monoclinic Mo2Pt4NiSi5 (space group Pm, No. 6), ε_[001] = -1%, uniaxial by GGA-PBEsol → density of states within about 0.4 eV of the Fermi energy 0.471 states/eV per atom, strain energy per atom 0.953 meV/atom, stress along the uniaxial loading direction (positive for tension) -1.903 GPa
monoclinic ordered Hf0.25Ti0.75Si (space group P21/m, No. 11), ε_[100] = -2.25%, uniaxial by LDA → density of states within about 0.4 eV of the Fermi energy 0.393 states/eV per atom
tetragonal MnCoGa2 (space group I4/mmm, No. 139), ε_[001] = -0.75%, uniaxial by GGA-PBEsol → density of states within about 0.4 eV of the Fermi energy 0.680 states/eV per atom, highest spin moment of any atom 2.530 Bohr magnetons, strain energy per atom 0.217 meV/atom, stress along the uniaxial loading direction (positive for tension) -0.552 GPa
monoclinic Mg6CoNi2 (space group P2, No. 3), (001) plane strained biaxially by +2% by GGA-PBEsol → density of states within about 0.4 eV of the Fermi energy 0.671 states/eV per atom, spin polarisation in the vicinity of the Fermi level -25.16 %, highest spin moment of any atom 0.975 Bohr magnetons, strain energy per atom 4.651 meV/atom, ⟨σ∥⟩ (tension positive) 2.163 GPa
rhombohedral MoCoAl10 (space group R-3, No. 148) by TPSS → density of states within about 0.4 eV of the Fermi energy 0.487 states/eV per atom
W5Ge3 (space group P63/mcm), +1.5% biaxial strain in the (0001) plane by rev-vdW-DF2 → density of states within about 0.4 eV of the Fermi energy 0.706 states/eV per atom
triclinic Na2LiNi3O6 (space group P-1, No. 2) by GGA-PBE → density of states within about 0.4 eV of the Fermi energy 0.279 states/eV per atom, spin polarisation in the vicinity of the Fermi level 89.46 %, highest spin moment of any atom 0.814 Bohr magnetons
β-elemental tantalum (space group P42/mnm, No. 136) by GGA-PBE → density of states within about 0.4 eV of the Fermi energy 0.884 states/eV per atom
Fe2GeO4 (space group Fd-3m) by LAK → density of states within about 0.4 eV of the Fermi energy 0.364 states/eV per atom, spin polarisation in the vicinity of the Fermi level -98.27 %, highest spin moment of any atom 3.652 Bohr magnetons; vs measured: ordered moment 4.05 μB (for Fe, 1.8 K, neutron powder diffraction)
B2 WMo (space group Pm-3m) by GGA-PBEsol → density of states within about 0.4 eV of the Fermi energy 0.547 states/eV per atom, ΔE vs. Cmmm order -8.025 meV/atom
TaNb3N4 (space group C2), C2 order with 38% unlike pairs by LDA (VWN) → density of states within about 0.4 eV of the Fermi energy 0.117 states/eV per atom
tetragonal Li2SrTa2Se7 (space group I4/mmm, No. 139), in the unit cell of Li2SrTa2S7 by GGA-PBEsol → density of states within about 0.4 eV of the Fermi energy 0.227 states/eV per atom